MnCuSb (F-43m), constrained to the MnPtSb lattice by PBE → magnetic moment per atom 1.54 μB per atom
ScInN2 (Pmn21) by MACE-MPA-0 (machine-learned potential) → bulk modulus B 121 GPa
Sr2HfRuO6 (C2/m), (001) biaxial strain, ε_∥ = +2%, ε_⊥ = 0 by PBE → density of electronic states g(E) within roughly 0.2 eV on either side of the Fermi level 0.295 states/eV per atom, spin polarization near E_F -99.23 %, largest local spin magnetic moment μ_spin 1.407 μ_B, E_strain 10.91 meV/atom, average of the two in-plane principal stresses (tension taken as positive) 6.710 GPa
SiO2 (P6222), +1.5% uniaxial strain along [1-100] by PBEsol → E_strain 1.187 meV/atom, σ (uniaxial, tension positive) 1.906 GPa
W4S3Se3Te2 (P3m1) by LDA (remark: doubtful) → electron effective mass 0.41 m_e
VRu2NiSi4 (Pm) by PBEsol → mean atomic volume 13.0 Å³ per atom
cubic GeTe (Fm-3m) by PBEsol → mean atomic volume 25.6 Å³ per atom; vs expt.: volume 27.16 Å³/atom (diffraction)
CaZrTa2O8 (C2), -0.5% isotropic strain within the (100) plane by PBEsol → computed energy gap 3.54 eV
ordered Zn0.5Cd0.5Te (P-4m2), +3.6% isotropic strain within the (001) plane by PET-OMat-S (machine-learned potential) → E_strain 11.05 meV/atom, average of the two in-plane principal stresses (tension taken as positive) 1.478 GPa
Na3AgFeO3 (Cc) by PBE+U → largest local spin magnetic moment μ_spin 3.690 μ_B
ZrSSe (C2/m), +0.75% strain applied along the [010] axis by PET-OMat-S+D3(BJ) (machine-learned potential) → mean atomic volume 23.3 Å³ per atom
ZrVTi2Si4 (Cmmm) by PBEsol → density 4.940 g/cm³, mean NN distance 2.569 angstrom, a-axis length 7.338 angstrom, b lattice parameter 8.760 angstrom, c 3.663 angstrom, average distance from the V site to its 12 nearest neighbors 2.676 angstrom
ordered Sn0.375Si0.625 (Cm), -3.6% axial strain along [100] at fixed cross-section by LDA → σ (uniaxial, tension positive) -5.308 GPa
GeSi2O6 (C222), +1% uniaxial strain along [010] by PBE → computed direct band gap 4.513 eV
PbP, 2D sheet by HSE06 → conduction band minimum below the vacuum level 4.49 eV
ordered In0.5Al0.5N (C2/m) by HSEsol → computed direct band gap 2.869 eV; vs expt.: In0.5Al0.5N (alloy, wurtzite, P63mc): optical gap 2.56 eV (film, sputtered on sapphire, degenerate n-type 10^20-10^21 cm-3, Burstein-Moss shifted)